Calculated properties

| compound | space group | system | measured | method | remark | result |
|---|---|---|---|---|---|---|
| Sn7Ge6Si3 | P3m1 | neutral Sn-on-Ge antisite (site 5 of 6), 48-atom cell | - | PBEsol | - | density of states N(E) averaged over approximately EF ± 0.4 eV 0.174 states/eV per atom |
| TaWSi | No. 189 | - | - | WC | - | density of states N(E) averaged over approximately EF ± 0.4 eV 0.373 states/eV per atom |
| WP2 | C2/m | - | - | rev-vdW-DF2 | - | density of states N(E) averaged over approximately EF ± 0.4 eV 0.330 states/eV per atom |
| Pt2PdAl | No. 127 | mercury atom occupying an aluminum lattice site, substitution level 1/8 | - | r²SCAN+SOC | - | density of states N(E) averaged over approximately EF ± 0.4 eV 0.523 states/eV per atom |
| TiMoNi2Al4 | No. 25 | niobium atom occupying a molybdenum lattice site, substitution level 1/4 | - | PBEsol | - | density of states N(E) averaged over approximately EF ± 0.4 eV 0.689 states/eV per atom |
| Ti4ZnN3 | No. 194 | bismuth atom occupying a titanium lattice site (6-fold site), 3.12% Bi doping | - | r2SCAN | - | density of states N(E) averaged over approximately EF ± 0.4 eV 0.456 states/eV per atom |
| Ti2MoAl | No. 123 | neutral aluminum antisite on the titanium site, 32 atoms per supercell | - | r²SCAN+SOC | - | density of states N(E) averaged over approximately EF ± 0.4 eV 0.671 states/eV per atom |
| MgSc3Pt2 | No. 26 | hafnium atom occupying a scandium lattice site (site 1 of 3), substitution level 1/12 | - | r²SCAN-L | - | density of states N(E) averaged over approximately EF ± 0.4 eV 0.797 states/eV per atom |
| Ta6Ru7 | No. 166 | neutral tantalum vacancy (16-fold site), 52 atoms per supercell | - | SCAN+rVV10 | - | density of states N(E) averaged over approximately EF ± 0.4 eV 1.048 states/eV per atom |
| LaRhAl4Si2 | No. 123 | - | - | HSEsol | - | density of states N(E) averaged over approximately EF ± 0.4 eV 0.240 states/eV per atom |
| B2 NiAl | - | bismuth atom occupying a nickel lattice site, substitution level 1/16 | - | GAM | - | density of states N(E) averaged over approximately EF ± 0.4 eV 0.392 states/eV per atom |
| ordered Sr0.25Ca0.75Cu | No. 156 | silver atom occupying a copper lattice site (site 2 of 4), substitution level 1/16 | - | HSE12 | - | density of states N(E) averaged over approximately EF ± 0.4 eV 0.480 states/eV per atom |
| LaPdZn2Si | Imm2 | In substituting for Si, 11.1% In | - | PBEsol | - | density of states N(E) averaged over approximately EF ± 0.4 eV 0.527 states/eV per atom |
| AuAgGe4P4 | No. 13 | - | - | LDA | - | density of states N(E) averaged over approximately EF ± 0.4 eV 0.326 states/eV per atom |
| NiCu3Al2 | P3m1 | Zn substituting for Al (site 1 of 4), 25% Zn | - | MGGAC | doubtful: the cells may be in different spin or electronic states, so their differences needn't come from the stated change | density of states N(E) averaged over approximately EF ± 0.4 eV 0.439 states/eV per atom; M_tot per cell 0.351 μB |
| Ca2Zn3In | Cm | - | - | r2SCAN | - | density of states N(E) averaged over approximately EF ± 0.4 eV 0.441 states/eV per atom |
| HfZrC | No. 156 | nitrogen atom occupying a carbon lattice site, substitution level 1/9 | - | HSE06 | - | density of states N(E) averaged over approximately EF ± 0.4 eV 0.532 states/eV per atom |
| Ni | Fm-3m | - | ordered moment 0.6 μB (for Ni, reduced to saturation at 0 K) | BEEF-vdW | - | density of states N(E) averaged over approximately EF ± 0.4 eV 1.517 states/eV per atom; electron spin polarization in an energy window around EF -72.30 %; largest atomic spin magnetic moment 0.657 μB |
| Sc4Ir2In | R-3m | - | - | PBEsol | - | density of states N(E) averaged over approximately EF ± 0.4 eV 0.608 states/eV per atom |
| Sr2InAuN2 | No. 99 | - | - | rMS-RPBEl | - | density of states N(E) averaged over approximately EF ± 0.4 eV 0.697 states/eV per atom |
| MnFe6Pt3Ni4 | No. 99 | - | - | PBEsol | - | density of states N(E) averaged over approximately EF ± 0.4 eV 0.879 states/eV per atom; electron spin polarization in an energy window around EF -33.14 %; isotropic shear modulus μ (Hill approximation) 102.1 GPa; Hill Young's modulus EH 263.6 GPa; C11 396.4 GPa; C12 69.57 GPa |
| ordered Zr0.75Ti0.25Sb0.5As0.5 | No. 156 | tantalum atom occupying a zirconium lattice site (site 2 of 3), substitution level 1/12 | - | r²SCAN+SOC | - | density of states N(E) averaged over approximately EF ± 0.4 eV 0.360 states/eV per atom |
| Y2NiZn7 | No. 115 | neutral nickel antisite on the zinc site (site 5 of 5), 30 atoms per supercell | - | AM05 | - | density of states N(E) averaged over approximately EF ± 0.4 eV 0.588 states/eV per atom |
| Ta2Mn3Ni | R-3m | - | - | BEEF-vdW | - | density of states N(E) averaged over approximately EF ± 0.4 eV 0.989 states/eV per atom |
| TaNb5Al7 | No. 160 | - | - | PBEsol | - | density of states N(E) averaged over approximately EF ± 0.4 eV 0.595 states/eV per atom; excess enthalpy over a mechanical mixture of R-3m Ta6Al7 and R-3m Nb6Al7 2.250 meV per atom |
| ZrFe10Si2 | No. 12 | - | - | HSE06 | - | density of states N(E) averaged over approximately EF ± 0.4 eV 0.391 states/eV per atom; electron spin polarization in an energy window around EF -23.37 %; largest atomic spin magnetic moment 3.122 μB |
| MgAg5Ga6 | No. 12 | neutral gallium vacancy (site 2 of 2), 36 atoms per supercell | - | LDA | - | density of states N(E) averaged over approximately EF ± 0.4 eV 0.323 states/eV per atom |
| CaScPt2Al | No. 119 | neutral hydrogen in an interstitial position, 25 atoms per supercell | - | r2SCAN | - | density of states N(E) averaged over approximately EF ± 0.4 eV 0.505 states/eV per atom |
| NiPdZn10 | No. 44 | - | - | HSE06 | - | density of states N(E) averaged over approximately EF ± 0.4 eV 0.240 states/eV per atom; excess enthalpy over a mechanical mixture of P-62m PdZn5 and P-62m NiZn5 1.455 meV per atom |
| Ta5Si3 | Fmmm | - | - | r²SCAN+rVV10 | - | density of states N(E) averaged over approximately EF ± 0.4 eV 0.335 states/eV per atom |
| AgCuAl6 | No. 225 | cobalt atom occupying a copper lattice site, substitution level 1/4 | - | HSE12 | - | density of states N(E) averaged over approximately EF ± 0.4 eV 0.320 states/eV per atom |
| InAuCuBi | No. 156 | neutral carbon in an interstitial position, 36 atoms per supercell | - | r²SCAN-L | - | density of states N(E) averaged over approximately EF ± 0.4 eV 0.373 states/eV per atom |